Computed values

PBE0@PBE run on (110)-oriented zincblende InP surface [F-43m], t_film = 6.3 Å finished: E_vac − E_CBM = 4.02 eV; vs experiment: electron affinity 4.38 eV (single crystal, (110) face, photoelectric threshold minus gap)
PBE run on GaH3 [Fd-3m] finished: G_H = 28.70 GPa, modulus of elasticity (Hill average) = 66.47 GPa, C11 = 63.67 GPa, C12 = 16.76 GPa, C44 = 32.84 GPa
PBEsol run on (001)-oriented TiMoAl4 surface [C2/m], t_film = 6.0 Å finished: average nearest-neighbor distance = 2.664 angstrom, slab thickness d between the centres of the outermost atoms = 4.292 angstrom, minimum atomic pair distance r_min = 2.590 angstrom
r2SCAN run on Hf2CN [R-3m] finished: unit-cell edge length a = 3.233 angstrom, c-axis lattice parameter = 15.87 angstrom
PBE+D3(BJ) run on HfZrBr8 [P2], neutral Br interstitial, supercell size: 30 atoms finished: calculated largest spacing between adjacent energy levels near the Fermi level = 1.440 eV, calculated energy gap between occupied and unoccupied states = 0.503 eV
LDA run on SnMgO2 [Aem2], ultrathin sheet, 1L nanosheet finished: m_h* (harmonic average over directions) = 1.503 mₑ
PBE run on (010)-oriented IrPtGe2 surface [Pmc21], t_film = 6.3 Å finished: average nearest-neighbor distance = 2.433 angstrom, slab thickness d between the centres of the outermost atoms = 4.734 angstrom, minimum atomic pair distance r_min = 2.420 angstrom
PBEsol run on (110)-oriented fluorite-type CoSi2 surface, t_film = 7.5 Å finished: vacuum work function = 5.03 eV; vs experiment: CoSi2 (Fm-3m): work function 4.77 eV (photoemission in ultrahigh vacuum)
PBE run on NiCuAl2 [Cm], (010) surface, 4.4 Å film finished: vacuum work function = 4.40 eV
r2SCAN run on In3GaTe4 [I422] (remark: doubtful: the cell and its end members may not have kept one structure) finished: formation energy referenced to the I4/mcm phases of InTe and GaTe = 31.31 meV per atom
PBE run on W4Mo [C2/m], (110) surface, 8.5 Å film finished: E_surf = 3.49 J/m²
PBE run on In2AlNSb2 [I-4m2], (100) surface, 8.2 Å film finished: DOS within ~0.2 eV of E_F = 0.156 states/eV per atom